| Crystal | Space group | Case | Functional | Remark | Result | expt. |
|---|---|---|---|---|---|---|
| GaAlO₃ | - | isolated sheet | GGA-PBEsol | doubtful | electron affinity 6.9 eV | - |
| Co3PtSi4 | R3 | - | GGA-PBEsol | - | density of states within about 0.2 eV of the Fermi level 0.432 states/eV per atom | - |
| Mn₂STe | P3m1 | - | PET-OMat-S (machine-learned potential) | not the ground state | formation energy -0.3 eV/atom | - |
| In₃AlP₃As | P3m1 | - | GGA-PBEsol | doubtful: the k-mesh, or the interpolation on it, may be too coarse | mean electronic relative permittivity 11.29 | - |
| Zn₃HgS₂Se₂ | Pmm2 | on the lattice of Cd3HgS2Se2 | HSE06@PBE | - | calculated band gap 1.0 eV | - |
| Hf4ZrS10 | C2/m | - | SevenNet-l3i5 (machine-learned potential) | - | formation energy -1.3 eV/atom | - |
| BaSrW2O6 | P4/mmm | - | PET-OMat-S (machine-learned potential) | - | lowest optical phonon at the zone centre (negative if imaginary) -190.5 cm⁻¹ | - |
| MoCSi | I4mm | - | PET-MAD-S 1.6 (machine-learned potential) | - | formation energy 0.3 eV/atom | - |
| HfTaSi | Pnma | - | GGA-PBEsol | - | density 12.46 g/cm³; mean distance to the nearest neighbour 2.628 Å; lattice constant a 6.914 Å; lattice constant b 3.572 Å; lattice constant c 8.363 Å; mean distance from the Ta site to its 6 nearest neighbours 2.668 Å | - |
| cubic PTO | - | - | mBJ | - | calculated band gap 2.3 eV | - |
| Ga₅InAs₆ | P3m1 | - | PET-OMat-S (machine-learned potential) | - | volume 25 Å³/atom | - |
| BaPbTi₂O₆ | Amm2 | +1.5% biaxial strain in the (001) plane, other dimensions held | PET-OMAD-S+D3(BJ) (machine-learned potential) | - | energy relative to the unstrained cell 6.328 meV/atom; mean in-plane stress, positive in tension 5.317 GPa | - |
| SnGeSeTe | Pm | - | rVV10 | - | volume 30 Å³/atom | - |
| Ti₂N₂O | Cmc2₁ | -1.5% biaxial strain in the (010) plane | SevenNet-l3i5 (machine-learned potential) | - | energy relative to the unstrained cell 2.612 meV/atom; mean in-plane stress, positive in tension -1.557 GPa | - |
| NaMgBO3 | C2/c | - | GGA-PBEsol | - | volume 10 Å³/atom | volume = 10.02 Å³/atom (295 K, diffraction) |
| LiF₂H | R3̄m | -2% biaxial strain in the (0001) plane | GGA-PBE | - | strain normal to the (0001) plane 0.559 % | - |